At the DFT-r2SCAN level, TiVN2 (P63/mmc) shows a G-modulus of 160 GPa and a modulus of elasticity in tension of 397 GPa.
According to DFT-r2SCAN, La3Ru (Pnma) has an atomic volume of 31 Å³/atom.
At the DFT-PBEsol level, Cr3GeC (Cmcm) shows a G-modulus of 117 GPa and a modulus of elasticity in tension of 298 GPa.
At the DFT-r2SCAN level, ZnAl2Se4 (Imma) shows an atomic volume of 21 Å³/atom. In experiments on ZnAl2Se4 (I-4), the volume is 23.58 Å³/atom (diffraction).
According to r2SCAN+rVV10, Na2RhH2 (I4/mmm) has an atomic volume of 13 Å³/atom.
At the DFT-r2SCAN level, HfTiCrMn3 (P63mc) shows an atomic volume of 15 Å³/atom.
According to DFT-r2SCAN, cubic lithium manganese germanide LiMnGe (F-43m) has a largest atomic magnetic moment of 4.05 Bohr magnetons, a magnetic polarization J of 0.87 T, a spin polarization ratio at the Fermi energy (absolute value) of 100 % and an energetic preference for ferromagnetism over the lowest-lying alternative ordering of 185.1 meV per magnetic atom.
According to DFT-r2SCAN, Ba9TiTa8O27 (P4/mmm) has a largest atomic magnetic moment of 0.48 Bohr magnetons, a magnetic polarization J of 0.01 T, a spin polarization ratio at the Fermi energy (absolute value) of 8 % and an energetic preference for ferromagnetism over the lowest-lying alternative ordering of 21 meV per magnetic atom.
At the DFT-r2SCAN level, tetragonal Sr3Fe2Sc2As2O5 (I4/mmm) shows a theoretical energy band gap of 0.6 eV.
At the DFT-r2SCAN level, LaVMn2 (P-3m1) shows a density ρ of 5.81 g cm⁻³, a formation energy ΔEcp relative to the most competing phases of 46 meV per atom, an atomization energy per atom of 3.84 eV/atom and a N(EF) of 0.60 per eV per atom.
According to r2SCAN+DMFT at 600 K, paramagnetic, BaSr2Cu3O6 (P6/mmm) (double counting: following, kelvin: 600) has an Eg (DMFT, paramagnetic) of 0.0 eV.
According to DFT-r2SCAN, triclinic Mg-Cu-Zn compound Mg4Cu3Zn11 (P-1) has a magnetic moment of 0.0 μB per atom.
According to DFT-r2SCAN, the (110) surface of Sc2FeRh (Fm-3m) has an E_vac − EF of 3.8 eV.
At the r2SCAN+U level, Cu2Th2O7 (Fd-3m) shows a resultant moment per magnetic site with spin orientations relaxed of 0.00 Bohr magnetons.
According to r2SCAN+DMFT at 600 K with a fixed double counting, paramagnetic, Cr3Rh5 (Amm2) (double counting: fixed, bands: r2scan, kelvin: 600) has an Eg (DMFT, paramagnetic) of 0.0 eV, a maximum single-axis long-lived local moment of the paramagnetic phase from DMFT of 1.00 Bohr magnetons and a largest unscreened (instantaneous) local moment along one axis within DMFT of 2.40 Bohr magnetons.
At the DFT-r2SCAN level, monoclinic calcium silver selenide CaAgSe2 (P21/c) shows a formation energy per atom of -1.1 eV/atom.
According to r2SCAN+U, BaMnCrO6 (Pc) has a largest atomic magnetic moment of 2.58 Bohr magnetons, a magnetic polarization J of 0.00 T and an energetic preference for ferromagnetism over the lowest-lying alternative ordering of -14 meV per magnetic atom.
According to DFT-PBEsol, hexagonal cobalt molybdenum nitride CoMoN2 (P63/mmc) has a formation energy per atom of -0.3 eV/atom.
According to DFT-r2SCAN, triclinic scandium zirconium sulfide Sc7Zr2S11 (P-1) has an atomic volume of 19 Å³/atom.
According to DFT-r2SCAN, monoclinic Mn-Pd-Zn compound Mn3Pd2Zn (C2/m) has a largest atomic magnetic moment of 4.08 Bohr magnetons, a magnetic polarization J of 0.00 T, a spin polarization ratio at the Fermi energy (absolute value) of 0.00 % and an energetic preference for ferromagnetism over the lowest-lying alternative ordering of -28 meV per magnetic atom.
According to DFT-r2SCAN, Mn3TiN3 (P2/m) has a largest atomic magnetic moment of 3.61 Bohr magnetons, a magnetic polarization J of 0.01 T, a spin polarization ratio at the Fermi energy (absolute value) of 6 % and an energetic preference for ferromagnetism over the lowest-lying alternative ordering of -190 meV per magnetic atom.
At the HSE06+D3 level, monoclinic bismuth cobalt tin oxide Bi2CoSnO6 (P21/c) shows a largest atomic magnetic moment of 2.59 Bohr magnetons, a magnetic polarization J of 0.00 T and an energetic preference for ferromagnetism over the lowest-lying alternative ordering of -44 meV per magnetic atom.
At the DD-RSH-CAM with spin-orbit coupling level, LaMoN3 (Ama2) shows a theoretical energy band gap of 2.6 eV.
According to DFT-HSE06, orthorhombic Li2B3O4N (Cmc21) has a theoretical energy band gap of 8.0 eV.
At the r2SCAN+rVV10 level, tetragonal cobalt indium phosphide Co3In2P4 (P-4m2) (remark: the magnetic order is undecided) shows a largest atomic magnetic moment of 0.90 Bohr magnetons, a magnetic polarization J of 0.10 T, a spin polarization ratio at the Fermi energy (absolute value) of 26 % and an energetic preference for ferromagnetism over the lowest-lying alternative ordering of 1 meV per magnetic atom.
According to DFT-r2SCAN, triclinic aluminum orthovanadate (AlVO4) (P-1) has a magnetic moment of 0.0 μB per atom.
According to DFT-r2SCAN, hexagonal tantalum nickel boride TaNiB (P-62m) has a G-modulus of 148 GPa and a modulus of elasticity in tension of 379 GPa.
At the DFT-r2SCAN level, orthorhombic yttrium oxide carbodiimide (Y2O2(CN2)) (Fmmm) shows a formation energy per atom of -2.3 eV/atom.
According to DFT-r2SCAN, monoclinic Ti-Pt-Ag compound Ti2Pt3Ag (C2/m) has a density ρ of 13.74 g cm⁻³, a formation energy ΔEcp relative to the most competing phases of 45 meV per atom, an atomization energy per atom of 5.68 eV/atom and a N(EF) of 0.44 per eV per atom.
According to DFT-r2SCAN, monoclinic strontium iron carbide SrFeC (P21/c) has a theoretical minimum vertical gap between the valence and conduction bands of 0.42 eV and a theoretical SOC-corrected band gap of 0.35 eV.
According to DFT-r2SCAN, InBi (F-43m) has a density ρ of 6.96 g cm⁻³, a formation energy ΔEcp relative to the most competing phases of -86 meV per atom and a N(EF) of 0.03 per eV per atom.
According to r2SCAN+U+rVV10, tetragonal copper cadmium oxide Cu2CdO2 (I41/amd) has a magnetic moment of 0.0 μB per atom.